Simulation summary

We ran PBEsol on Sb_S (next to 2 Pb and 4 Sn) in orthorhombic SnPbS2 (space group Pmmm, no. 47) (1-in-12 replacement) and found that its length of lattice vector a is 4.121 Å, its lattice parameter b is 5.816 Å, its cell parameter along the c axis is 12.50 Å, its avg. dopant–NN distance (6 neighbors) is 2.999 Å and its ΔV/V (per-atom volumes) is 1.645 %. When N substituting for O in GdSnO (space group P4/nmm) (1 in 8) is calculated with PBEsol, the length of lattice vector a is 3.950 Å, the cell parameter along the c axis is 7.885 Å, the avg. dopant–NN distance (4 neighbors) is 2.216 Å and the ΔV/V (per-atom volumes) is 1.222 %. When P_N (site 1 of 6) in rhombohedral Al3B4N6As (space group R3m, no. 160) (4.17% P doping) is calculated with r²SCAN, the length of lattice vector a is 2.956 Å, the cell parameter along the c axis is 50.99 Å, the avg. dopant–NN distance is 1.830 Å and the ΔV/V (per-atom volumes) is 2.477 %. We ran r²SCAN on triclinic Y6RuI10 (space group P-1, no. 2) and found that its length of lattice vector a is 7.717 Å, its lattice parameter b is 9.599 Å and its cell parameter along the c axis is 9.718 Å. When Sn substituting for Ti (site 3 of 4) in HfTi4C2N3 (space group R3m) (1 in 16) is calculated with r²SCAN, the length of lattice vector a is 3.084 Å, the cell parameter along the c axis is 37.72 Å, the avg. dopant–NN distance (6 neighbors) is 2.212 Å and the ΔV/V (per-atom volumes) is 1.508 %. We ran PBEsol on trigonal Ga3Al5N7P (space group P3m1, no. 156) and found that its length of lattice vector a is 3.202 Å and its cell parameter along the c axis is 21.19 Å. As measured, YSi2 (P6/mmm) has a = 3.83, c = 4.14 Å (diffraction). When YSi2 (space group P6/mmm) is calculated with r²SCAN, the length of lattice vector a is 4.079 Å and the cell parameter along the c axis is 3.984 Å. We ran r²SCAN on I_S (site 2 of 4) in monoclinic ordered Mg0.125Zn0.875S0.5Se0.5 (space group Cm, no. 8) (1-in-8 replacement) (remark: doubtful: the cell may not be fully relaxed) and found that its length of lattice vector a is 14.72 Å, its lattice parameter b is 3.992 Å, its cell parameter along the c axis is 13.83 Å, its avg. dopant–NN distance (4 neighbors) is 2.823 Å and its ΔV/V (per-atom volumes) is 4.245 %. When Co_Zn in cubic Zn3N2 (1-in-24 replacement) is calculated with r²SCAN, the length of lattice vector a is 9.712 Å, the avg. dopant–NN distance (4 neighbors) is 2.074 Å and the ΔV/V (per-atom volumes) is -0.130 %. When Ta_Pd in L12 FePd3 (1-in-24 replacement) is calculated with PBEsol, the length of lattice vector a is 3.831 Å, the avg. dopant–NN distance (12 neighbors) is 2.706 Å and the ΔV/V (per-atom volumes) is 0.388 %. When Ag_Pd (next to 2 Co, 5 Ni and 5 Pd) in monoclinic Co2Pd3Ni3 (space group Cm, no. 8) (1-in-9 replacement) is calculated with r²SCAN, the length of lattice vector a is 10.87 Å, the lattice parameter b is 2.658 Å, the cell parameter along the c axis is 8.782 Å, the avg. dopant–NN distance (12 neighbors) is 2.702 Å and the ΔV/V (per-atom volumes) is 0.783 %. We ran HSE06+D3 on Sn2PtS6 (space group C2/m) and found that its length of lattice vector a is 13.36 Å, its lattice parameter b is 3.608 Å, its cell parameter along the c axis is 8.494 Å, its theoretical density is 5.252 g cm⁻³, its mean nearest-neighbour (NN) spacing is 2.449 Å and its ∠(a, c) of the conventional cell is 105.2 degrees.